When CsLuS2 [No. 194] (+1.5% biaxial strain in the (0001) plane) is calculated with DFT-PBEsol, the lattice constant a is 4.012 Å, the lattice constant c is 15.66 Å, the density is 5.657 g/cm³, the mean distance to the nearest neighbour is 2.887 Å, the shortest distance from Cs to its first shell of neighbours is 3.413 Å and the longest distance from Cs to its first shell of neighbours is 3.413 Å. In experiments on unstrained CsLuS2 (P63/mmc), a = 3.98 Å.

When Pd3In2MnO8 [No. 2] is calculated with PBE+U, the volume is 12 Å³ per atom.

We ran DFT (LDA) on RuCoNi2 [No. 216] (remark: doubtful: it includes the strain energy of another functional's geometry) and found that its formation energy is 0.3 eV per atom.

We ran DFT-PBE on La2FeAlO6 [No. 123] (at 10 GPa) and found that its change in volume is -4.618 %.

We ran SevenNet-0+D3(BJ) (machine-learned potential) on Cs2CdS2O6 [R-3m] and found that its elastic constant C44 is 5.68 GPa, its Poisson's ratio (Hill average) is 0.378, its longitudinal speed of sound in a polycrystal is 2.986 km/s, its transverse speed of sound in a polycrystal is 1.324 km/s and its elastic Debye temperature is 171.9 K.

When an ultrathin sheet of Al2TeSe is calculated with PBEsol+D3(BJ) (remark: without LO-TO splitting), the highest zone-center phonon is 453 cm⁻¹.

When TiO2 [No. 152] is calculated with DFT-PBEsol, the volume is 20 Å³ per atom. As measured, TiO2 (P42/mnm) has a volume of 10.41 Å³/atom (diffraction).

We ran DFT (LDA) on HfC [No. 225] (on the lattice of NbC) and found that its density of states within about 0.2 eV of the Fermi level is 0.134 states/eV per atom.

When ScPb2NbO6 [Amm2] (-1.5% biaxial strain in the (001) plane, other dimensions held) is calculated with DFT (r2SCAN), the mean distance to the nearest neighbour is 2.029 Å, the shortest distance from O to its first shell of neighbours is 1.859 Å and the longest distance from O to its first shell of neighbours is 2.402 Å.

We ran PET-OMat-S+D3(BJ) (machine-learned potential) on Sn2Ti2S7Se [No. 156] and found that its formation energy is -0.9 eV per atom.

We ran DFT-PBEsol on RbFeCl3 [P63/mmc] (-2% biaxial strain in the (0001) plane) and found that its calculated band gap is 0.0 eV.

We ran AM05 on B2 LiAu and found that its elastic constant C44 is 51.69 GPa and its Poisson's ratio (Hill average) is 0.364.